Calculated properties

ScSnGeSbSe5 in P3m1 was studied in PET-OMat-S (machine-learned potential) (remark: doubtful: it includes the strain energy of another functional's geometry), where its energy of formation equals -0.66 eV per atom.
Within LDA, InAl2GaO6 in R3 is found to have an energy of formation of -2.75 eV per atom.
Cu3TaSe2S2 in Cmm2 was studied in r²SCAN+rVV10 (remark: doubtful: it includes the strain energy of another functional's geometry), where its energy of formation equals -0.66 eV per atom.
SnSiGeC3 in Cm was studied in GGA-PBEsol, where its energy of formation equals 0.39 eV per atom.
Within GGA-PBEsol, NbMoN2 in P-6m2 is found to have an energy of formation of -0.89 eV per atom.
HfZrSe2Te2 in Pm was studied in LDA (remark: doubtful: it includes the strain energy of another functional's geometry), where its energy of formation equals -1.10 eV per atom.
Within GGA-PBE, GaAl5Sb2As4 in Pmm2 is found to have an energy of formation of -0.35 eV per atom.
Within TPSS, Ba2BiNbO6 in I4/m (remark: doubtful: it includes the strain energy of another functional's geometry) is found to have an energy of formation of -2.54 eV per atom.
Within GGA-PBE, Y4Ti3SnO14 in R-3m is found to have an energy of formation of -3.19 eV per atom.
Sn8Sb4Br3Cl in R-3m was studied in SCAN (remark: doubtful: it includes the strain energy of another functional's geometry), where its energy of formation equals -0.26 eV per atom.
A sheet of LiBiCl2Br2 in Cmmm (1 layer) was studied in PBE+D3(BJ), where its energy of formation equals -1.20 eV per atom.
Within MACE-MPA-0 (machine-learned potential), Zr5TiO6 in P-6 is found to have an energy of formation of -2.48 eV per atom.
Within r²SCAN+D3(BJ)-ATM, Ti3Ta3Al2C4 in P3m1 is found to have an energy of formation of -0.84 eV per atom.
Within RPBE, HfZr2N3 in P-3m1 (remark: doubtful: it includes the strain energy of another functional's geometry) is found to have an energy of formation of -1.57 eV per atom.
Within MS2, Cs6Cl5Br in Cmmm (remark: doubtful: it includes the strain energy of another functional's geometry) is found to have an energy of formation of -2.04 eV per atom.
Cu3Sn2Bi in P-3m1 was studied in GGA-PBE, where its energy of formation equals 0.03 eV per atom.
MoRuSi in F-43m was studied in LDA (remark: doubtful: it includes the strain energy of another functional's geometry), where its energy of formation equals -0.21 eV per atom.
Within GGA-PBE, InAlO3 in R32 is found to have an energy of formation of -2.16 eV per atom.
Within PET-MAD-S 1.6+D3(BJ) (machine-learned potential), Cd4Zn2TeS5 in C2 is found to have an energy of formation of -0.83 eV per atom.
An ultrathin sheet of Sc6Se3Te2S4 was studied in GGA-PBE (remark: doubtful: it includes the strain energy of another functional's geometry), where its energy of formation equals -1.66 eV per atom.
An ultrathin sheet of MoWS4 in C2/m (layer count 1) was studied in r²SCAN (remark: doubtful: it includes the strain energy of another functional's geometry), where its energy of formation equals -0.96 eV per atom.
HgZn3S2Te2 in Cm was studied in GGA-PBEsol, where its energy of formation equals -0.40 eV per atom.
Within GGA-PBE, In3Al2GaN6 in P31m (remark: doubtful: it includes the strain energy of another functional's geometry) is found to have an energy of formation of -0.39 eV per atom.
SrSi2 in P-3m1 was studied in PET-OMAD-S (machine-learned potential), where its energy of formation equals -0.42 eV per atom. Measurements on SrSi2 (I41/amd) find a formation enthalpy of -120.9 kJ/mol (298 K, Knudsen effusion mass spectrometry and weight loss).
Within LDA, SiGeO4 in C2221 (remark: doubtful: it includes the strain energy of another functional's geometry) is found to have an energy of formation of -2.41 eV per atom.
Within SevenNet-0 (machine-learned potential), BaSrTiPbO6 in Pmm2 is found to have an energy of formation of -2.42 eV per atom.
GaB3Sb3P in R3m was studied in GGA-PBEsol, where its energy of formation equals 0.30 eV per atom.
Within r²SCAN, HfTiO4 in P2/c (remark: doubtful: it includes the strain energy of another functional's geometry) is found to have an energy of formation of -3.61 eV per atom. As measured, HfTiO4 (orthorhombic alpha-PbO2 type, disordered, Pbcn) has a formation enthalpy of -2034 kJ/mol (powder, 298 K, oxide-melt solution calorimetry with tabulated oxide enthalpies).
Within optB86b-vdW, InAlP2 in P-4m2 (remark: doubtful: it includes the strain energy of another functional's geometry) is found to have an energy of formation of -0.41 eV per atom.
Within PBE+D3(BJ), Hf3ZrS8 in P2/m is found to have an energy of formation of -1.70 eV per atom.
An ultrathin sheet of BiSbSe3 in R3m (layer count 1) was studied in r²SCAN+rVV10 (remark: doubtful: it includes the strain energy of another functional's geometry), where its energy of formation equals -0.30 eV per atom.
An ultrathin sheet of Zr2Sn2S5Se3 in Pm (layer count 1) was studied in PBE+D3(BJ), where its energy of formation equals -0.86 eV per atom.